First-principles data

HfSnSeS3, 2D sheet, uniaxial strain of +2% parallel to the shortest primitive vector; HSE; theoretical band gap Eg: 0.86 eV
TaBSi2 (space group P3m1); r²SCAN; ΔEf: 0.10 eV per atom
Mg3Zn4O7 (space group R3m), (11-20) biaxial strain, ε = -1%; GGA-PBE; reciprocal of the direction-averaged inverse hole effective mass: 0.775 m₀; E_strain: 1.765 meV/atom; average in-plane stress (tensile positive): -2.125 GPa
CdTeMoO6 (space group P-421m), +2% biaxial strain in the (001) plane; PBE+D3(BJ); E_strain: 5.820 meV/atom; average in-plane stress (tensile positive): 3.146 GPa
Bi5Sb3S12 (space group Pm); PET-OMAD-S (machine-learned potential); G_VRH: 19.13 GPa; Hill-averaged Young's modulus: 48.19 GPa; Hill-averaged Poisson ratio: 0.259; polycrystalline P-wave velocity: 3.074 km/s; vt (polycrystal): 1.752 km/s; Debye temperature from elastic constants: 201.2 K
HfGeO4 (hafnium germanate) (space group P-421m); GGA-PBEsol; reciprocal of the direction-averaged inverse hole effective mass: 1.927 m₀
LiNbO3-type zinc metagermanate (space group R3c); TPSS; volume per atom: 9.8 Å³/atom
Li2MgMn3O8 (space group R-3m); DFT-LDA; largest local spin magnetic moment μ_spin: 2.725 μB [measured: Li2MgMn3O8 (cation-ordered cubic spinel, P4332): ordered moment = 3 μB (powder, for Mn, 1.8 K, SQUID magnetisation isotherm up to 7 T)]